{"compound": "Cu2SnTe3", "space_group": "Imm2", "system": "+1.5% biaxial strain in the (010) plane", "experiment": "Cu2SnTe3 (Imm2): a = 4.274, b = 12.833 Å (powder XRD, on the paper's own axes); unstrained Cu2SnTe3 (cubic, F-43m): density = 6.29 g/cm³ (X-ray density, X-ray diffraction)", "method": "r2SCAN meta-GGA", "unit cell dimension a [Å]": 4.428, "b [Å]": 12.85, "lattice constant c [Å]": 6.172, "calculated density [g/cm^3]": 5.944, "nearest-neighbor distance averaged over all atoms [Å]": 2.625, "shortest Cu–neighbor distance in the first coordination shell [Å]": 2.588}
{"compound": "chalcopyrite AgGaS2", "space_group": "I-42d", "system": "-0.8% biaxial strain in the (110) plane", "experiment": "unstrained AgGaS2 (chalcopyrite, I-42d): a = 5.753, c = 10.28 Å, density = 4.72 g/cm³ (X-ray)", "method": "HSE06 hybrid DFT", "unit cell dimension a [Å]": 5.763, "lattice constant c [Å]": 10.37, "calculated density [g/cm^3]": 4.663, "nearest-neighbor distance averaged over all atoms [Å]": 2.350, "shortest S–neighbor distance in the first coordination shell [Å]": 2.282, "maximum first-shell bond length around sulfur [Å]": 2.566}
{"compound": "Sr2Sc2O5", "space_group": "Pbam", "system": "at 6 GPa", "method": "r2SCAN meta-GGA", "unit cell dimension a [Å]": 5.642, "b [Å]": 10.68, "lattice constant c [Å]": 4.086, "calculated density [g/cm^3]": 4.657, "nearest-neighbor distance averaged over all atoms [Å]": 2.107, "average of the 8 shortest interatomic distances from the Sr site [Å]": 2.677}
{"compound": "PbZrO3", "space_group": "Pbam", "experiment": "a = 4.15 Å (perovskite pseudocell, c/a 0.988, on the paper's own axes), density = 8.3 g/cm³", "method": "HSE06 hybrid DFT", "unit cell dimension a [Å]": 5.917, "b [Å]": 11.79, "lattice constant c [Å]": 8.211, "calculated density [g/cm^3]": 8.031, "nearest-neighbor distance averaged over all atoms [Å]": 2.139, "shortest Zr–neighbor distance in the first coordination shell [Å]": 2.032}